First-principles data

We ran r2SCAN + SOC on tetragonal YSF and found that its VB split-off energy is 0.13 eV, its SOC-induced valence-band spin splitting is 0.00 meV, its k-linear spin-splitting coefficient of the valence band is 0.00 eV Å, its spin-orbit-induced spin splitting in the conduction band is 0.00 meV and its spin-splitting parameter α of the conduction band is 0.00 eV Å.
We ran r²SCAN on ZnMn4Se8 (space group #216) (remark: metallic, and in good metals electrons carry most of the heat) and found that its B/G is 2.17, its longitudinal wave velocity is 3.91 km s⁻¹, its v_t is 2.09 km s⁻¹, its average speed of sound is 2.33 km s⁻¹, its Debye temperature (Θ_D) is 249 K and its κ_min is 0.58 W/(m K).
We ran r²SCAN on Pu2TcH6 (space group #225) and found that its Pu magnetic moment is 4.87 Bohr magnetons and its Tc magnetic moment is -0.13 Bohr magnetons.
We ran r²SCAN on Ti3InC (space group #63) and found that its real part of the relative permittivity at 633 nm is 4.4 and its ε_2 at 633 nm is 19.
When NaLiZn2Cl6 (space group C2/c) is calculated with r2SCAN+rVV10, the first-neighbor distance r(Zn–Cl) is 2.22 Å, the first-neighbor distance r(Li–Cl) is 2.46 Å and the first-neighbor distance r(Na–Cl) is 2.70 Å.
We ran r²SCAN on Ta2WCr (space group #225) and found that its reflectance (λ = 450 nm) is 53 %, its reflectance (λ = 550 nm) is 53 %, its reflectance (λ = 633 nm) is 52 % and its reflectance (λ = 650 nm) is 52 %.
We ran r²SCAN on Fe5Ir (space group #65) and found that its density of states at the Fermi energy is 0.55 per eV per atom.
We ran r2SCAN+U on TlNpVO6 (space group C2) and found that its magnitude of m_s(Np) with SOC is 0.75 Bohr magnetons and its total spin magnetic moment with spin-orbit coupling is 0.93 μB per formula unit.
We ran r²SCAN on Cs3RuF7 (space group #127) and found that its c-axis hole mass m_h,c is 34 m_e.
We ran r²SCAN on Cs3Na2LaF9 (space group P-3m1) and found that its avg. Bader vol. (Cs) is 34.1 Å³, its avg. Bader vol. (Na) is 7.9 Å³, its avg. Bader vol. (La) is 18.2 Å³ and its avg. Bader vol. (F) is 17.1 Å³.
When Ti4Nb4Zn (space group #139) is calculated with r²SCAN, the ω_p is 3.97 eV, the Fermi-surface rms average of v_F is 2.93 ×10⁵ m/s, the ρλ is 9.77 ×10⁻¹⁶ Ω m², the smallest intraband plasma frequency is 3.00 eV, the maximum plasma frequency is 5.42 eV and the best-axis ρλ is 5.45 ×10⁻¹⁶ Ω m².
We ran r²SCAN on chalcopyrite ZnGeP2 (space group I-42d) and found that its elastic shear modulus is 55.4 GPa, its Young's modulus is 136 GPa, its Poisson's ratio ν is 0.23, its mass density is 4.17 g/cm^3, its incompressibility K is 84.4 GPa and its A^U is 0.47. In experiments on it, the density is 4.17 g/cm³ (chalcopyrite) and the bulk modulus is 79 GPa (energy-dispersive x-ray diffraction in a diamond anvil cell).
We ran r²SCAN on K2LiVO4 (space group #12) and found that its band gap pressure coefficient is 16.2 meV/GPa, its calculated bandgap volume deformation potential α_V is -0.64 eV, its calculated direct-gap volume deformation potential a_V is -0.63 eV and its incompressibility K is 39.9 GPa.
We ran r²SCAN on SrCaF4 (space group #166) and found that its avg. Bader vol. (Sr) is 15.9 Å³, its avg. Bader vol. (Ca) is 11.7 Å³ and its avg. Bader vol. (F) is 15.2 Å³.
We ran GW (G0W0 from r2SCAN) on MgIn2Se4 (space group #166) and found that its calculated bandgap energy is 1.73 eV.
We ran r²SCAN on ScNi5In7 (space group Imm2) and found that its Sc 3d electron count per atom (filled states) is 1.9, its E_F-referenced center of mass of the occupied Sc 3d partial DOS is -1.78 eV, its Ni 3d electron count per atom (filled states) is 8.9, its E_F-referenced center of mass of the occupied Ni 3d partial DOS is -1.67 eV, its In 5s electron count per atom (filled states) is 1.1 and its E_F-referenced center of mass of the occupied In 5s partial DOS is -6.11 eV.
When Sn4SbAsSe2 (space group #10) is calculated with HSE06, the calculated bandgap energy is 0.00 eV.
When ScPd2Si2 (space group #36) is calculated with r²SCAN, the volume-normalized absorption cross section of a small nanosphere in water (400–700 nm) is 17 μm²/μm³ and the volume-normalized absorption cross section of a small nanosphere in water (700–1350 nm) is 5.9 μm²/μm³.
When Pd6Cu5Se (space group #71) is calculated with r²SCAN, the Se-site V_zz is -1.83 ×10²¹ V/m² and the EFG asymmetry parameter η at the Se site is 0.14.
We ran r²SCAN on TaVMn2Fe2Ge2 (space group #115) and found that its ρλ along the worst axis is 23.7 ×10⁻¹⁶ Ω m² and its transport spin polarization is -17 %.
When Sr2YBiCu2O7 (space group #46) is calculated with r2SCAN+U, the calculated direct gap E_g^dir is 1.24 eV and the bandgap calculated with spin–orbit coupling (SOC) is 1.12 eV.
We ran r²SCAN on K2CeAs2O6 (space group #164) and found that its first-neighbor distance r(As–O) is 1.76 Å, its first-neighbor distance r(Ce–O) is 2.24 Å and its first-neighbor distance r(K–O) is 2.94 Å.
When TaNbMo14 (space group #65) is calculated with r²SCAN, the bandgap calculated with spin–orbit coupling (SOC) is 0.00 eV.
We ran r2SCAN+rVV10 on RuBr2Cl (space group Amm2) and found that its magnetic moment is 0.09 μ_B/atom.